{"compound": "Zr2I3Br3", "space_group": "#189", "method": "HSE06", "computed Eg^dir [eV]": 1.16}
{"compound": "Pd2Pt4Si3", "space_group": "#119", "method": "PBE", "density ρ [g/cm³]": 12.62, "E_compound − E_competing phases [meV/atom]": 16, "cohesion energy [eV/atom]": 5.50, "electronic DOS g(EF) [per eV per atom]": 0.28}
{"compound": "RbAgSe", "space_group": "#194", "method": "r2SCAN", "formation energy [eV/atom]": -0.81}
{"compound": "Zr2TiSe6", "space_group": "P-3m1", "method": "HSE06", "computed Eg^dir [eV]": 0.89}
{"compound": "CeOCl", "space_group": "P4/nmm", "method": "r2SCAN+rVV10", "highest magnetic moment on any atom [μ_B]": 0.93, "magnetic polarization J [T]": 0.21, "FM stabilisation energy against the most favourable competing order [meV per magnetic atom]": 3}
{"compound": "cotunnite SrF2", "method": "DD-RSH-CAM with spin-orbit coupling", "computed band gap [eV]": 13.17}
{"compound": "K2SnGeF6", "space_group": "#6", "method": "r2SCAN+rVV10", "density ρ [g/cm³]": 3.50, "E_compound − E_competing phases [meV/atom]": 51, "cohesion energy [eV/atom]": 4.14}
{"compound": "MnTe", "space_group": "P-3m1", "method": "r2SCAN+rVV10", "magnetic moment [μB/atom]": 0.00}
{"compound": "AgMnO3", "space_group": "R-3", "method": "r2SCAN+U", "average volume per atom [Å^3/atom]": 11.2}
{"compound": "Li2AuP", "space_group": "P63/mmc", "method": "HSEsol", "average volume per atom [Å^3/atom]": 14.9}
{"compound": "Bi2CdS4", "space_group": "#12", "method": "r2SCAN+rVV10", "formation energy [eV/atom]": -0.55}
{"compound": "Ca3Cu2O4I2", "space_group": "#139", "method": "r2SCAN+rVV10", "average volume per atom [Å^3/atom]": 17.5}
{"compound": "TiCl2F2", "space_group": "#12", "method": "r2SCAN+rVV10", "modulus of rigidity [GPa]": 14, "Young's modulus E [GPa]": 34}
{"compound": "Y2ScP3", "space_group": "#164", "method": "PBE", "magnetic moment [μB/atom]": 0.00}
{"compound": "TlGa4AsP4", "space_group": "#82", "method": "r2SCAN with spin-orbit coupling", "ΔSO (r2SCAN+SOC) [eV]": 0.174, "r²SCAN spin-splitting energy ΔE at the VBM [meV]": 0.000, "r2SCAN Rashba coefficient αR at the valence band maximum [eV Å]": 0.06, "single-axis spin fraction at the valence band edge in r²SCAN [%]": 50, "r2SCAN overall share of valence-band-edge spins along a single axis [%]": 50}
{"compound": "Rh3BeAl3", "space_group": "R-3", "method": "a learned potential, on a structure that the potential relaxed and DFT didn't", "volume after relaxation with a machine-learning interatomic potential instead of DFT [Å^3/atom]": 12.60, "MLIP formation energy (MLIP-relaxed structure, no DFT relaxation) [eV/atom]": -0.883, "energy relative to competing phases from a machine-learning potential, on a geometry optimized with the potential but not with DFT [meV/atom]": 130}
{"compound": "NaAlI4", "space_group": "#112", "method": "PBE", "magnetic moment [μB/atom]": 0.00}
{"compound": "Li5CrI8", "space_group": "#65", "method": "r2SCAN+rVV10", "density ρ [g/cm³]": 4.49, "E_compound − E_competing phases [meV/atom]": 6, "cohesion energy [eV/atom]": 2.83}
{"compound": "V3Os3Be2", "space_group": "#155", "method": "r2SCAN", "formation energy [eV/atom]": -0.33}
{"compound": "CsLaTe4", "space_group": "#125", "method": "PBE", "average volume per atom [Å^3/atom]": 40.4}
{"compound": "Ti3Ta2N6", "space_group": "#119", "method": "r2SCAN", "formation energy [eV/atom]": -1.60}
{"compound": "Nb4Co8Al3Si", "space_group": "#221", "method": "r2SCAN", "formation energy [eV/atom]": -0.46}
{"compound": "KRe3O2N4", "space_group": "#8", "method": "HSE06", "computed Eg^dir [eV]": 0.87}
{"compound": "6H-BaFeO3", "method": "r2SCAN+U", "average volume per atom [Å^3/atom]": 12.8, "measured": "BaFeO3 (R3m): volume 13.08 Å³/atom (293 K, diffraction)"}
{"compound": "GdAlWO6", "space_group": "#149", "method": "r2SCAN+U", "formation energy [eV/atom]": -3.04}
{"compound": "Rb2TiN2", "space_group": "#72", "method": "HSE06", "computed Eg^dir [eV]": 2.52}
{"compound": "Li4IrO5", "space_group": "#2", "method": "r2SCAN", "formation energy [eV/atom]": -1.69}
{"compound": "Si2O3Br2", "space_group": "#5", "method": "rev-vdW-DF2", "computed difference between the minimum direct gap and the fundamental band gap of the freestanding monolayer [eV]": 0.00, "depth of the highest occupied state below the vacuum level in an isolated layer [eV]": 7.59, "ΔE_vac across an isolated layer [eV]": 0.00, "computed band gap shift of the free-standing single layer relative to the bulk [eV]": 0.43, "net sheet magnetisation of a free-standing layer [μB per nm²]": 0}
{"compound": "VO", "space_group": "#59", "system": "start: HSE06", "method": "spin-polarised G₀W₀@HSE06", "separation between the conduction band edge and the lowest unoccupied d level in G₀W₀ starting from HSE06 [eV]": 0.35}
{"compound": "Ti(SeO3)2", "space_group": "P21/c", "method": "HSE06", "computed band gap [eV]": 4.03}
{"compound": "Ni(NH3)2I2", "space_group": "#44", "method": "HSE06+D3", "formation energy [eV/atom]": -0.49, "measured": "Ni(NH3)2I2 (phase not stated): formation enthalpy -350 kJ/mol (single crystal)"}
{"compound": "TiNi2Si2", "space_group": "#139", "method": "r2SCAN", "average volume per atom [Å^3/atom]": 12.7}